Calculated properties

At the r2SCAN+rVV10 level, Cs₂P₄Se₁₁ in C2 shows an average volume per atom of 30.1 A^3/atom.
At the r2SCAN+rVV10 level, Li2Rh3 in Pnma shows an average volume per atom of 13.5 A^3/atom.
At the r2SCAN level, D03 Fe₃Ga shows an average volume per atom of 12.2 A^3/atom. Experiment gives Fe3Ga (Pm-3m) a volume of 12.45 Å³/atom (diffraction).
At the r2SCAN level, LiCuZnSi in F-43m shows an average volume per atom of 12.7 A^3/atom.
At the r2SCAN+D4 level, CH3Br in Cmc21 shows an average volume per atom of 13.2 A^3/atom.
According to r2SCAN+rVV10, RbAuI₃ in I4/mmm has an average volume per atom of 39.7 A^3/atom. Experimentally, RbAuI3 (C2/m) has a volume of 40.85 Å³/atom (295 K, diffraction).
At the r2SCAN+U level, ZnFeOF3 in Cc shows an average volume per atom of 11.3 A^3/atom.
According to r2SCAN, ScFe₆Co₆ in C2/m has an average volume per atom of 12.0 A^3/atom.
According to r2SCAN+rVV10, NbBr₅ in C2/m has an average volume per atom of 30.6 A^3/atom. In the lab, NbBr5 (P-1) shows a volume of 30.28 Å³/atom (215 K, diffraction).
At the r2SCAN level, LiCuO in F-43m shows an average volume per atom of 9.7 A^3/atom. As measured, LiCuO (I4/mmm) has a volume of 11.50 Å³/atom (diffraction).
According to r2SCANh, YCuOS in P4/nmm has an average volume per atom of 15.2 A^3/atom.
At the PBE level, KBCl₄ in P6₃ shows an average volume per atom of 31.3 A^3/atom.